Formula; Symmetry; System; Theory; Result; experiment
monoclinic BaCO₃; P2₁/m; T = 300 K; r2SCAN; "a-axis lattice thermal conductivity 2.5 W/(m K); b-axis lattice thermal conductivity 2.6 W/(m K); κL,c 2.3 W/(m K)"; BaCO3 (Pnma): thermal conductivity = 2.3 W/(m K) (polycrystal, 99% dense, 308 K, steady state)
quadruple perovskite LaCu₃Fe₄O₁₂; -; T = 600 K; r²SCAN+U; "phononic part of the thermal conductivity 6.4 W/(m K); lattice thermal conductivity at a grain size of 100 nm 4.3 W/(m K); lattice thermal diffusivity αL 1.7 mm²/s"; -
NaC2O2; P21/c; at 300 K; r2SCAN; b-axis lattice thermal conductivity 1.5 W/(m K); -
high-temperature BaSiO₃; -; T = 300 K; r2SCAN; "phononic part of the thermal conductivity 1.5 W/(m K); isotopically pure lattice thermal conductivity 1.6 W/(m K); lattice thermal diffusivity αL 0.84 mm²/s; anharmonic linewidth/frequency (heat-capacity-weighted, %) 5.6"; -